Computed values

rock-salt MgO by LAK (remark: without LO-TO splitting) => ω_max(Γ) 402 cm⁻¹ [experimental value: highest zone-centre phonon 396 cm⁻¹ (rocksalt, single crystal, 300 K, infrared spectroscopic ellipsometry)]
AgGaTe2 [I-42d] by r²SCAN+rVV10 (remark: without LO-TO splitting) => ω_max(Γ) 205 cm⁻¹
rock-salt LiBr [Fm-3m] by DFT-LDA (remark: without LO-TO splitting) => ω_max(Γ) 196 cm⁻¹ [experimental value: LiBr (Fm-3m): highest zone-centre phonon 170 cm⁻¹ (film, far-infrared transmission)]
wurtzite AlN by r²SCAN0 (remark: without LO-TO splitting) => ω_max(Γ) 766 cm⁻¹ [experimental value: AlN (F-43m): highest zone-centre phonon 646 cm⁻¹ (film, infrared spectroscopic ellipsometry)]
inverse spinel Fe2NiO4 [Imma] by r2SCAN meta-GGA (remark: without LO-TO splitting) => ω_max(Γ) 674 cm⁻¹ [experimental value: Fe2NiO4 (spinel, Fd-3m): highest zone-centre phonon 700 cm⁻¹ (powder, Raman)]
3R-InCuO2 by optB88-vdW (remark: without LO-TO splitting) => ω_max(Γ) 637 cm⁻¹ [experimental value: highest zone-centre phonon 678 cm⁻¹ (3-layer polytype, powder, Raman)]
skutterudite CoAs3 by PBE0 (remark: without LO-TO splitting) => ω_max(Γ) 342 cm⁻¹
rock-salt RbBr by rev-vdW-DF2 (remark: without LO-TO splitting) => ω_max(Γ) 92 cm⁻¹ [experimental value: RbBr (Fm-3m): highest zone-centre phonon 88 cm⁻¹ (film, far-infrared transmission)]
spinel Ga2ZnO4 [Fd-3m] by MS2 (remark: without LO-TO splitting) => ω_max(Γ) 697 cm⁻¹ [experimental value: highest zone-centre phonon 714 cm⁻¹ (Raman)]
AlTa4C3 MAX phase by HSEsol (remark: without LO-TO splitting) => ω_max(Γ) 714 cm⁻¹ [experimental value: highest zone-centre phonon 685 cm⁻¹ (α, highest Raman-active mode, E1g, Raman spectroscopy)]
orthorhombic Cs2SO4 by r²SCAN+rVV10 (remark: without LO-TO splitting) => ω_max(Γ) 1136 cm⁻¹
ZrSnS3 [Pnma] by optB88-vdW (remark: without LO-TO splitting) => ω_max(Γ) 325 cm⁻¹ [experimental value: highest zone-centre phonon 331.5 cm⁻¹ (single crystal, 5 K, Raman)]